As measured, BiFeO3 (perovskite) has a saturation moment per atom of 0.01 μB (in a saturating field, 5 K, weak ferromagnetism of canted antiferromagnet, epitaxial film, SQUID magnetometry). We ran PBEsol on beta-BiFeO3 (Pnma) (at 4 GPa) (remark: not the ground state) and found that its net magnetic moment is 0.59 μB/atom. When rhombohedral NaRhF6 (R-3, No. 148) (biaxial ε∥ = +1%, (0001) plane) is calculated with MVS, the density of states within about 0.2 eV of the Fermi level is 0.890 states/eV per atom, the spin polarisation near the Fermi level is -100 % and the largest spin moment on one atom is 1.241 μB. In the lab, Ti3Ir (Pm-3n) shows a band gap of 0 eV (a metal, no gap). When A15 Ti3Ir (Pm-3n) is calculated with HSE06, the calculated band gap is 0.00 eV. When trigonal Zr3S3Se2Te (P3m1, No. 156) is calculated with sX-LDA, the density of states within about 0.2 eV of the Fermi level is 0.182 states/eV per atom. When rhombohedral VHfTaS6 (R-3, No. 148) (R-3 ordering, 100% unlike pairs) is calculated with rev-vdW-DF2, the volume is 19.6 Å³/atom. When K2AgRhCl6 (Fm-3m) is calculated with r2SCAN, the formation energy is -1.37 eV/atom. When tetragonal ordered Mg0.25Cd0.5Zn0.25S (P-42m, No. 111) is calculated with PBEsol, the formation energy is -0.86 eV/atom. When MgCuP (P4/nmm) is calculated with PET-OMat-S (machine-learned potential) (remark: without LO-TO splitting), the highest zone-center phonon frequency is 347 cm-1.